First-principles data

HSE06 with spin-orbit coupling, on the junction's k-mesh gives BiKMg<sub>2</sub>Se in P2<sub>1</sub>/c (donors: 10, acceptors: 10, bias: 0.3) a calculated SOC-included band gap of the junction's host crystal of 1.36 eV. Boltzmann equation in PET-MAD, on a structure that the potential relaxed and DFT didn't predicts that HgIn<sub>2</sub>Te<sub>4</sub> in R3 (temperature: 300) has a proportion of lattice thermal conductivity due to interband phonon tunnelling at 300 K (Boltzmann transport, machine-learned interatomic potential) of 6.86 %, a four-phonon scattering fraction for heat-carrying phonons at 300 K (BTE, MLIP) of 15.3 %, a thermal-conductivity-weighted median phonon mean free path at 300 K from the BTE with a machine-learning interatomic potential of 77.9 nm, an aa component of the lattice thermal conductivity tensor at 300 K (phonon Boltzmann equation, ML interatomic potential) of 0.91 W m-1 K-1, a κ<sub>L</sub> along b at 300 K (BTE, MLIP) of 0.91 W m-1 K-1 and a c-axis lattice thermal conductivity at 300 K from the Boltzmann transport equation with a machine-learned potential of 1.10 W m-1 K-1. DFT (r2SCAN) gives C<sub>2</sub>OSiTi<sub>4</sub> in P6<sub>3</sub>/mmc a density of 4.74 g/cc, a formation energy ΔE<sub>cp</sub> relative to the most competing phases of 19 meV per atom, an E<sub>coh</sub> per atom of 6.60 eV atom⁻¹ and a DOS at E<sub>F</sub> of 0.26 per eV per atom. DFT (r2SCAN) predicts that the Al<sub>3</sub>Hf<sub>2</sub>Ir(013) surface in P2<sub>1</sub>/m has a work function of 4.5 eV. DFT (r2SCAN) predicts that trilithium nitride (Li<sub>3</sub>N) in Pm-3m has an atomic volume of 15 Å³ per atom. Experimentally, Li3N (P6/mmm) has a volume of 11.36 Å³/atom (diffraction). r²SCAN+rVV10 predicts that B<sub>8</sub>Pt<sub>3</sub>S<sub>14</sub> in P-3 has a density of 4.50 g/cc, a formation energy ΔE<sub>cp</sub> relative to the most competing phases of 31 meV per atom and an E<sub>coh</sub> per atom of 4.93 eV atom⁻¹. DFT (r2SCAN) gives N<sub>4</sub>Pr<sub>3</sub>Y in I-43m an atomic volume of 17 Å³ per atom. DFT (r2SCAN) gives keatite silicon(IV) oxide an atomic volume of 14 Å³ per atom. In the lab, it shows a volume of 13.22 Å³/atom (293 K, diffraction). DFT (r2SCAN) predicts that ZrNF in P21/c has an atomic volume of 13 Å³ per atom. DFT (r2SCAN) predicts that N<sub>8</sub>NbSc<sub>4</sub>Zr<sub>3</sub> in I4/mmm has a magnetic moment per atom of 0.0 μB per atom. PBEsol, harmonic predicts that pyrite-type magnesium dioxide has a lowest non-acoustic phonon frequency at Γ using the PBEsol functional (negative values denote imaginary modes) of 216 1/cm, a PBEsol wavenumber of the highest mode at q = 0 with no LO-TO correction of 903 1/cm, a min ω<sub>ph</sub>(q) over cell-doubling q (PBEsol, < 0 if imaginary) of 156 1/cm, a PBEsol minimum phonon frequency ω<sub>min</sub> (negative if imaginary, otherwise set to 0) of 0 1/cm, a maximum lattice vibrational frequency at the PBEsol level of 903 1/cm and a centroid of the PBEsol phonon density of states of 414 1/cm. r²SCAN+rVV10, from the optical spectrum gives CdS<sub>2</sub>TaTl<sub>2</sub> in R3m a free-carrier plasma energy of 5.49 eV. DFT (r2SCAN) gives double perovskite AgCs<sub>2</sub>F<sub>6</sub>In a magnetic moment per atom of 0.0 μB per atom. r²SCAN+rVV10 gives AlIn<sub>18</sub>N<sub>19</sub>O<sub>5</sub>Zn<sub>5</sub> in Pm a modulus of rigidity of 52 GPa and an E of 140 GPa. DFT (r2SCAN) gives SrTaNbO4 in Pmc21 an atomic volume of 13 Å³ per atom. DFT (r2SCAN) predicts that IrPSe in P213 (temperature: 300) has a lattice thermal conductivity along [001] at 300 K obtained by solving the BTE with r2SCAN force constants of 39.44 W m-1 K-1 and a lattice thermal conductivity enhancement on isotopic purification at 300 K (r2SCAN) of 4.2 %. DFT (r2SCAN) predicts that BaLaNO<sub>5</sub>Ti<sub>2</sub> in P1 has a density of 6.14 g/cc, a formation energy ΔE<sub>cp</sub> relative to the most competing phases of 6 meV per atom and an E<sub>coh</sub> per atom of 6.62 eV atom⁻¹. DFT (r2SCAN) gives a (112)-oriented surface of aluminum orthoarsenate (AlAsO<sub>4</sub>) in Cmcm a specific surface energy of 0.6 J/m². optB86b-vdW predicts that PoSe<sub>3</sub> in Cmcm has an atomic volume of 28 Å³ per atom. DFT (r2SCAN) predicts that ordered CuIn<sub>0.5</sub>Al<sub>0.5</sub>Se<sub>1.5</sub>S<sub>0.5</sub> in P1 has a magnetic moment per atom of 0.0 μB per atom. DFT (r2SCAN) predicts that B<sub>6</sub>Os<sub>2</sub>Ru in Pmmn has an atomic volume of 9 Å³ per atom. DFT (r2SCAN) gives AuGe<sub>2</sub>Pd<sub>8</sub> in C2/m a λ<sub>ep</sub>⟨(ħω)²⟩ with the r²SCAN functional of 40 meV² and an ω<sub>log</sub> (r2SCAN) of 10.7 meV. DFT (r2SCAN) predicts that CF<sub>2</sub>Sc<sub>2</sub> in C2/m has an incompressibility of 84 GPa. DFT (r2SCAN) predicts that MoO<sub>4</sub>Tl in P-3 has a modulus of rigidity of 11 GPa and an E of 25 GPa.